{"formula": "KTlPb2Br6", "sg": "R3, No. 146", "case": "S replacing Br (SBr) (site 1 of 2), 1 of 18 replaced", "xc": "r²SCAN", "calculated max. energy gap near E_F [eV]": 2.217, "calculated energy separation between the highest filled and lowest empty states [eV]": 0.404}
{"formula": "monoclinic zirconium oxide", "sg": "P2_1/c, No. 14", "case": "Au replacing Zr (AuZr), 1 of 8 replaced", "xc": "DD-RSH-CAM", "calculated max. energy gap near E_F [eV]": 3.413, "calculated energy separation between the highest filled and lowest empty states [eV]": 3.413, "M_tot per cell [Bohr magnetons]": 1, "maximum local spin moment [Bohr magnetons]": 0.493, "measured": "undoped ZrO2 (monoclinic, P21/c): band gap 5.83 eV (direct)"}
{"formula": "ordered In0.4Al0.6P0.4As0.6", "sg": "Cm, No. 8", "case": "Be replacing Al (BeAl) (next to 1 As and 3 P), 1 of 15 replaced", "xc": "GGA-PBEsol", "calculated max. energy gap near E_F [eV]": 1.221, "calculated energy separation between the highest filled and lowest empty states [eV]": 0.000}
{"formula": "Sn4S3Se5", "sg": "P3m1", "case": "As substituting for Se (site 2 of 5), 1 in 15", "xc": "DSH", "remark": "doubtful: a missing or small moment may come from starting with too little spin, or none", "calculated max. energy gap near E_F [eV]": 0.764, "M_tot per cell [Bohr magnetons]": 0.000, "maximum local spin moment [Bohr magnetons]": 0.000}
{"formula": "CsNa2H3", "sg": "Immm, No. 71", "xc": "r²SCAN+rVV10", "calculated max. energy gap near E_F [eV]": 3.389, "calculated energy separation between the highest filled and lowest empty states [eV]": 3.389}
{"formula": "ordered PbSnS1.5Se0.5", "sg": "R-3m, No. 166", "case": "Bi replacing Pb (BiPb), 1 of 8 replaced", "xc": "HSE", "calculated max. energy gap near E_F [eV]": 0.512, "calculated energy separation between the highest filled and lowest empty states [eV]": 0.000}
{"formula": "CsC", "sg": "Pnma, No. 62", "case": "P replacing C (PC) (6-fold site), 1 of 16 replaced", "xc": "r²SCANh", "calculated max. energy gap near E_F [eV]": 2.049, "calculated energy separation between the highest filled and lowest empty states [eV]": 1.092, "M_tot per cell [Bohr magnetons]": 1, "maximum local spin moment [Bohr magnetons]": 0.264}
{"formula": "Ge2Bi2S2Te3", "sg": "R3m", "case": "neutral Te vacancy (next to 3 Ge), 36-atom cell", "xc": "HSE", "calculated max. energy gap near E_F [eV]": 0.513, "calculated energy separation between the highest filled and lowest empty states [eV]": 0.054}
{"formula": "Tl3TiOF5", "sg": "P1, No. 1", "xc": "HSE", "calculated max. energy gap near E_F [eV]": 4.783, "calculated energy separation between the highest filled and lowest empty states [eV]": 4.783}
{"formula": "ordered Sn0.125Ge0.25Si0.625", "sg": "I-42m, No. 121", "xc": "HSE", "calculated max. energy gap near E_F [eV]": 1.050, "calculated energy separation between the highest filled and lowest empty states [eV]": 1.050}
{"formula": "NaCaIrH6", "sg": "F-43m, No. 216", "xc": "r²SCAN", "calculated max. energy gap near E_F [eV]": 3.827, "calculated energy separation between the highest filled and lowest empty states [eV]": 3.827}
{"formula": "ordered AgSn0.5Ge0.5Br3", "sg": "R3, No. 146", "xc": "DD-r²SCANH", "calculated max. energy gap near E_F [eV]": 3.167, "calculated energy separation between the highest filled and lowest empty states [eV]": 3.167}
{"formula": "CsMg4Bi3", "sg": "P4/mmm, No. 123", "case": "neutral missing Cs atom (VCs), 32 atoms/cell", "xc": "HSE", "calculated max. energy gap near E_F [eV]": 1.163, "calculated energy separation between the highest filled and lowest empty states [eV]": 0.000}
{"formula": "Li2MnTeO6", "sg": "C2, No. 5", "case": "neutral Te-on-Li antisite (TeLi) (6-fold site), 30 atoms/cell", "xc": "RS-DDH", "remark": "doubtful", "calculated max. energy gap near E_F [eV]": 2.431}
{"formula": "MgCd5HgTe7", "sg": "P1, No. 1", "xc": "optB88-vdW", "calculated max. energy gap near E_F [eV]": 0.512, "calculated energy separation between the highest filled and lowest empty states [eV]": 0.512}
{"formula": "RbAgH2Br4", "sg": "I222, No. 23", "xc": "LDA", "calculated max. energy gap near E_F [eV]": 2.572, "calculated energy separation between the highest filled and lowest empty states [eV]": 2.572}
{"formula": "RbZn2BO3Br2", "sg": "R32", "xc": "r²SCAN0", "calculated max. energy gap near E_F [eV]": 6.386, "calculated energy separation between the highest filled and lowest empty states [eV]": 6.386, "measured": "optical gap 5.79 eV (UV absorption edge)"}
{"formula": "chalcopyrite copper gallium ditelluride", "case": "Sn replacing Cu (SnCu), 1 of 8 replaced", "xc": "HSE", "calculated max. energy gap near E_F [eV]": 0.622, "calculated energy separation between the highest filled and lowest empty states [eV]": 0.000, "measured": "undoped CuGaTe2 (I-42d): band gap 1.2 eV"}
{"formula": "BZO", "sg": "I4/mcm, No. 140", "case": "Sr replacing Zr (SrZr), 1 of 8 replaced", "xc": "HSE", "calculated max. energy gap near E_F [eV]": 3.992, "calculated energy separation between the highest filled and lowest empty states [eV]": 0.000, "M_tot per cell [Bohr magnetons]": 2, "maximum local spin moment [Bohr magnetons]": 0.246, "measured": "undoped BaZrO3 (Pm-3m): band gap 5.1 eV (powder, UV-vis diffuse reflectance)"}
{"formula": "CuAl3As2Se2", "sg": "P-4m2, No. 115", "case": "P replacing As (PAs), 1 of 8 replaced", "xc": "MS0", "calculated max. energy gap near E_F [eV]": 1.383, "calculated energy separation between the highest filled and lowest empty states [eV]": 1.383}
{"formula": "AgHS", "sg": "C2/m, No. 12", "case": "neutral missing Ag atom (VAg), 24 atoms/cell", "xc": "TASK", "calculated max. energy gap near E_F [eV]": 2.071, "calculated energy separation between the highest filled and lowest empty states [eV]": 0.000}
{"formula": "magnesia", "sg": "Fm-3m, No. 225", "xc": "RS-DDH", "calculated max. energy gap near E_F [eV]": 7.883, "calculated energy separation between the highest filled and lowest empty states [eV]": 7.883, "measured": "band gap 7.7 eV (approximate)"}
{"formula": "Ba2TiSnO6", "sg": "Fm-3m", "case": "P substituting for O, 1 in 24", "xc": "HSE03", "remark": "doubtful: the run may have ended in a false, metastable or unconverged electronic or spin state", "calculated max. energy gap near E_F [eV]": 1.912, "calculated energy separation between the highest filled and lowest empty states [eV]": 0.000}
{"formula": "AlBNP", "sg": "P3m1, No. 156", "xc": "SCAN", "calculated max. energy gap near E_F [eV]": 1.666, "calculated energy separation between the highest filled and lowest empty states [eV]": 1.666}
{"formula": "LiScTl2F6", "sg": "Fm-3m, No. 225", "case": "neutral missing Tl atom (VTl), 40 atoms/cell", "xc": "HISS", "calculated max. energy gap near E_F [eV]": 5.815, "calculated energy separation between the highest filled and lowest empty states [eV]": 0.000, "maximum local spin moment [Bohr magnetons]": 0.130}
{"formula": "perovskite barium tin oxide", "xc": "DSH", "calculated max. energy gap near E_F [eV]": 3.758, "calculated energy separation between the highest filled and lowest empty states [eV]": 3.758, "measured": "band gap 3.1 eV (perovskite)"}
{"formula": "distrontium stannate", "sg": "P4_2/ncm, No. 138", "xc": "RS-DDH", "calculated max. energy gap near E_F [eV]": 5.566, "calculated energy separation between the highest filled and lowest empty states [eV]": 5.566, "measured": "Sr2SnO4 (Cmce): optical gap 4.6 eV (roughly, at an unstated temperature, by optical absorption)"}
{"formula": "ordered Hf0.25Zr0.75S2", "sg": "P2/m, No. 10", "xc": "HSE06+D3(BJ)", "calculated max. energy gap near E_F [eV]": 1.404, "calculated energy separation between the highest filled and lowest empty states [eV]": 1.404}
{"formula": "ordered Al2Ge0.5Si0.5O5", "sg": "Amm2, No. 38", "case": "neutral missing O atom (VO) (site 2 of 6), 48 atoms/cell", "xc": "GGA-PBEsol", "remark": "doubtful", "calculated max. energy gap near E_F [eV]": 2.199}
{"formula": "Ti3SiO8", "sg": "Cm, No. 8", "case": "vanadium replacing Ti (5-fold site), 1 of 9 replaced", "xc": "HSE", "calculated max. energy gap near E_F [eV]": 3.256, "calculated energy separation between the highest filled and lowest empty states [eV]": 3.256, "M_tot per cell [Bohr magnetons]": 1}
{"formula": "In2AlP3", "sg": "Pm, No. 6", "case": "neutral missing P atom (VP) (site 6 of 6), 24 atoms/cell", "xc": "r²SCAN", "calculated max. energy gap near E_F [eV]": 0.412, "calculated energy separation between the highest filled and lowest empty states [eV]": 0.000}
{"formula": "hexagonal YGaO3", "sg": "P6_3cm, No. 185", "case": "Te replacing Ga (TeGa), 1 of 6 replaced", "xc": "N12-SX", "remark": "doubtful: a missing or small moment may come from starting with too little spin, or none", "calculated max. energy gap near E_F [eV]": 1.522, "calculated energy separation between the highest filled and lowest empty states [eV]": 0.000, "M_tot per cell [Bohr magnetons]": 0.000, "maximum local spin moment [Bohr magnetons]": 0.000}